DFT results

## Sr2Zn3As2O2 [I4/mmm]
r2SCAN results
energy of formation: -1.49 eV per atom

## wurtzite ZnSe [P6_3mc], +1% uniaxial deformation along [0001]
mBJ results
theoretical smallest direct gap: 2.871 eV
expt.: unstrained ZnSe (wurtzite, P63mc): band gap 2.8 eV

## Re2Nb2S5Se3 [P3m1]
LDA results
density of states within about 0.4 eV of the Fermi level: 0.661 states/eV per atom

## Ba2ZnBiSb [Ima2], +2.4% biaxial strain in the (100) plane
PBE results
longest distance from Bi to its first shell of neighbours: 2.906 Å
strain normal to the (100) plane: -1.034 %

## hexagonal LaCl3
PBEsol results
theoretical smallest direct gap: 4.053 eV
expt.: optical gap 6.53 eV (10 K, luminescence excitation spectrum)

## VTaC2 [P3m1]
revPBE results
density of states within about 0.4 eV of the Fermi level: 0.577 states/eV per atom
spin polarisation near the Fermi level: -0.93 %
largest spin moment on one atom: 0.348 μB

## RuNbSr2O6 [C2/m]
PBE results
density of states within about 0.2 eV of the Fermi level: 0.323 states/eV per atom
spin polarisation near the Fermi level: -84.91 %
largest spin moment on one atom: 0.778 μB

## Al3CuAg [P2/m], -0.5% uniaxial deformation along [100]
LDA results
density of states within about 0.2 eV of the Fermi level: 0.294 states/eV per atom

## HfTaO4 [R-3m]
MACE-MPA-0 (machine-learned potential) results
energy of formation: -3.11 eV per atom

## TlGaBi2 [P4/mmm], -1.6% uniaxial strain along [100]
PET-OMat-S (machine-learned potential) results
volume: 29.5 Å³ per atom

## SnTiBa2O6 [Amm2], +1% uniaxial deformation along [001]
r2SCAN results
volume: 13.7 Å³ per atom

## Ti2ZrN3 [P-3m1], +3% (0001) biaxial strain
PBE results
density of states within about 0.2 eV of the Fermi level: 0.382 states/eV per atom